DFT results

Crystal, Symmetry, Case, Theory, Remark, Highest zone-center phonon [cm⁻¹], expt.
hexagonal KSrCO3F, "P-6m2, #187", uniaxial strain ∥ [0001]: +3%, PBE+D3(BJ)-ATM, without LO-TO splitting, 1406, -
PtCu3, Pm-3m, -, DFT (PBE), without LO-TO splitting, 221, -
orthorhombic ordered In0.5Al0.5Sb, "Pmn2_1, #31", -1.5% (100) biaxial strain, DFT (PBEsol), without LO-TO splitting, 316, -
PbSiPSb, R3m, on the lattice of PbSiAsSb, rev-vdW-DF2, without LO-TO splitting, 489, -
Zr3Sn, Fm-3m, "+4.5% uniaxial strain along [111], other dimensions held", DFT (PBEsol), without LO-TO splitting, 180, -
B1 ScN, -, -3% (001) biaxial strain, PET-OMat-S (machine-learned potential), without LO-TO splitting, 371, "ScN (Fm-3m): highest zone-centre phonon 340.7 cm⁻¹ (film, spectroscopic ellipsometry)"
HfZrV2W2, Pmma, -, PET-OMAD-S (machine-learned potential), without LO-TO splitting, 325, -
monoclinic Hf3SiGe2O12, "P2, #3", -, MACE-MPA-0 (machine-learned potential), without LO-TO splitting, 962, -
orthorhombic Ga2AlAs3, "Imm2, #44", uniaxial strain ∥ [010]: -0.8%, GFN1-xTB (tight binding), without LO-TO splitting, 328, -
Sn5Si3, P3m1, -, GFN1-xTB (tight binding), without LO-TO splitting, 375, -
orthorhombic NbHfO4, "Cmmm, #65", -, DFT (PBE), without LO-TO splitting, 735, -
monoclinic ordered In0.75Ga0.25Te, "Pm, #6", -, PET-MAD-S 1.6+D3(BJ) (machine-learned potential), without LO-TO splitting, 240, -
trigonal SnSi2Ge3, "P3m1, #156", -, revPBE, without LO-TO splitting, 375, -
cubic SnSiO3, "Pm-3m, #221", -, DFT (r2SCAN), without LO-TO splitting, 591, -
monoclinic Sn5Ge7, "C2, #5", -, MACE-MPA-0 (machine-learned potential), without LO-TO splitting, 211, -
rhombohedral ZnSiO3, "R32, #155", -, DFT-LDA, without LO-TO splitting, 816, -
orthorhombic ZrTaTi2Si4, "Pmmm, #47", -, PET-MAD-S 1.6 (machine-learned potential), without LO-TO splitting, 388, -
h-BN-type MgO, -, "(11-20) plane strained biaxially by -2.4%, remaining dimensions unchanged", PET-OMat-S (machine-learned potential), without LO-TO splitting, 577, "unstrained MgO (rocksalt, Fm-3m): highest zone-centre phonon 396.5 cm⁻¹ (single crystal, 295 K, infrared reflectance)"
tetragonal W2SeO9, "P4/mmm, #123", -, PET-MAD-S 1.6 (machine-learned potential), without LO-TO splitting, 934, -
tetragonal TiNbRu2, "P4/mmm, #123", -, MACE-MPA-0 (machine-learned potential), without LO-TO splitting, 234, -
rutile TiO2, P42/mnm, +1.5% biaxial strain in the (001) plane, DFT (PBE), without LO-TO splitting, 744, "unstrained TiO2 (rutile, P42/mnm): highest zone-centre phonon 826 cm⁻¹ (single crystal, B2g mode)"
hcp Ni, P63/mmc, "+3% biaxial strain in the (0001) plane, other dimensions held", EAM (force field), without LO-TO splitting, 303, -
tetragonal Sr2ZnN2, "I4/mmm, #139", +2% (001) biaxial strain, optB88-vdW, without LO-TO splitting, 648, -
Rb4TiPtCl12, P-3m1, -, PET-MAD-S 1.6+D3(BJ) (machine-learned potential), without LO-TO splitting, 360, -
trigonal ScInAlN3, "P3m1, #156", +0.5% (0001) biaxial strain, DFT (PBEsol), without LO-TO splitting, 656, -
rhombohedral ordered Ga0.5Al0.5P, "R3m, #160", [0001]–[1-100] shear strain: +1.2%, GFN1-xTB (tight binding), without LO-TO splitting, 396, -
BN, -, sheet, PET-OMat-S+D3(BJ) (machine-learned potential), without LO-TO splitting, 1345, -
tetragonal ordered Ti0.5Zr0.5C, "P4/mmm, #123", -, PET-MAD-S 1.6 (machine-learned potential), without LO-TO splitting, 631, -
tetragonal Al3PAs2, "I-4m2, #119", -, DFT (PBE), without LO-TO splitting, 416, -
rhombohedral Zr2VWMn4, "R-3m, #166", -, PET-OMat-S (machine-learned potential), without LO-TO splitting, 266, -
YSc2N3, C2/m, -, PET-OMat-S+D3(BJ) (machine-learned potential), without LO-TO splitting, 637, -
Fe3Ge, Pm-3m, -, SevenNet-l3i5 (machine-learned potential), without LO-TO splitting, 197, -